First-principles data

Calculations on Hf2PtNiGe2 (P-4m2, tetragonal) ((001) biaxial strain, ε = -1%) with GGA-PBEsol yield a computed smallest direct gap of 0.612 eV. With HSE06@PBE, we obtain for MgZn3O4 (P3m1) a computed smallest direct gap of 2.989 eV. Experimentally, MgZn3O4 (alloy, P63mc) has a band gap of 3.83 eV (film, optical absorption). With HSE06@PBE, we obtain for MgCd2Se3 (I-4m2, tetragonal) a computed smallest direct gap of 1.876 eV. Calculations on HfTi3O8 (Pmmm) with GGA-PBEsol yield a computed smallest direct gap of 1.849 eV. With HSE06@PBE, we obtain for Te2MoO9 (Cmmm, orthorhombic) a computed smallest direct gap of 2.828 eV. With GGA-PBEsol, we obtain for TiSO5 (Pnma) a computed smallest direct gap of 2.115 eV. With r2SCAN meta-GGA, we obtain for ordered W0.5Mo0.5S2 (P-6m2, hexagonal) ((0001) biaxial strain, ε = -2.4%) a computed smallest direct gap of 1.953 eV. Experimentally, unstrained W0.5Mo0.5S2 (alloy, P63/mmc) has a smallest direct gap of 1.86 eV (300 K, A exciton transition energy, exciton binding not added). Calculations on HfWO5 (Pmn21, orthorhombic) with HSE03 yield a computed smallest direct gap of 2.032 eV. Calculations on Y2ScAlN4 (R-3m, rhombohedral) with PBE0 yield a computed smallest direct gap of 2.953 eV. Calculations on AgLiTaNbO6 (R3, rhombohedral) (-1% uniaxial deformation along [0001]) with PBE0@PBE yield a computed smallest direct gap of 5.030 eV. With r2SCAN meta-GGA, we obtain for wurtzite GaN (P63mc) a computed smallest direct gap of 2.303 eV. As measured, it has a band gap of 3.4 eV (wurtzite, optical). With PBE+D4, we obtain for Rb2CuSbBr6 (P-3m1) a computed smallest direct gap of 1.158 eV. With HSE06@PBE, we obtain for ordered MoS1.5Se0.5 (P-3m1, trigonal) ((0001) biaxial strain, ε = +3%) a computed smallest direct gap of 1.843 eV. Calculations on SrMg2FeH8 (P-3m1, trigonal) with TASK yield a computed smallest direct gap of 2.639 eV. Calculations on ZnV2O6 (C2, monoclinic) (at p = 5 GPa) with HSE06+D3(BJ) yield a computed smallest direct gap of 3.614 eV. In the lab, ZnV2O6 (C2/m) at ambient pressure shows a smallest direct gap of 2.6 eV (powder, diffuse reflectance). With HSE06@PBE, we obtain for anosovite-type Ta3N5 ((001) biaxial strain, ε = -3.6%) a computed smallest direct gap of 2.661 eV. Calculations on AuCu3O2 (R-3m, rhombohedral) (at p = 2.5 GPa) with GW (G0W0@PBE) yield a computed smallest direct gap of 1.018 eV. With MS2, we obtain for YSc2InN4 (Pmm2, orthorhombic) (biaxially strained by +2.4% in the (001) plane, cell otherwise fixed) a computed smallest direct gap of 1.048 eV. Calculations on WGeSi2O8 (P3m1, trigonal) with PBE0@PBE yield a computed smallest direct gap of 4.341 eV. Calculations on hexagonal YAlO3 with GW (G0W0@PBE) yield a computed smallest direct gap of 5.748 eV. With HSE06@PBE, we obtain for InGaAl2O6 (R3, rhombohedral) (+2.4% uniaxial deformation along [0001]) a computed smallest direct gap of 4.693 eV. With GGA-PBEsol, we obtain for InSbOF5 (C2/m, monoclinic) (shear strain of +4.5% between the [001] and [010] directions) a computed smallest direct gap of 1.059 eV. Calculations on rhombohedral AgBiSe2 (R-3m) with HSE06 hybrid DFT yield a computed smallest direct gap of 1.355 eV. Calculations on ordered Cd0.5Zn0.5Cl2 (I-4, tetragonal) with HSE06@PBE yield a computed smallest direct gap of 5.045 eV.